MnGaGe (P4/nmm): calculated and measured properties

Net moment. Calculations give 1.352 μB/atom with HISS, 0 μB/atom with r2SCAN meta-GGA, 0.654 μB/atom with DFT-LDA, 0.62 μB/atom with DFT (PBE), 0.566 μB/atom with WC, 0.567 μB/atom with DFT (PBEsol), 0.534 μB/atom with LDA+SOC, 0 μB/atom with r2SCAN+rVV10, 0.553 μB/atom with SOGGA, 0.561 μB/atom with optB88-vdW, 0.745 μB/atom with PBEsol+SOC, 1.266 μB/atom with HSE06 hybrid DFT, 0.734 μB/atom with r2SCAN-L and 1.033 μB/atom with r2SCAN+SOC. In the lab it is 0.553 μB (saturation moment per atom, Cu2Sb type).

Lattice constant c. Calculations give 5.873 Å with DFT (PBE), 5.753 Å with DFT (PBEsol) and 5.896 Å with r2SCAN meta-GGA. In the lab it is 5.895 Å (Cu2Sb type) and 5.885 Å.

Lattice constant a. Calculations give 3.943 Å with DFT (PBE), 3.879 Å with DFT (PBEsol) and 4.014 Å with r2SCAN meta-GGA. Experiment gives 3.963 Å (Cu2Sb type) and 3.966 Å.